Calculated properties

n = 3 Ruddlesden–Popper Sr4Ti3O10 by revM06 => theoretical energy band gap 5.42 eV; vs experiment: Sr4Ti3O10 (I4/mmm): band gap 3.39 eV (film, 49.3 nm, in the basal plane, ellipsometry and reflectivity)
CaMg2N2 [P-3m1], -0.75% uniaxial strain along [0001] by DFT (r2SCAN) => theoretical energy band gap 2.80 eV; vs experiment: unstrained CaMg2N2 (P-3m1): band gap 3.25 eV (powder, optical reflectance)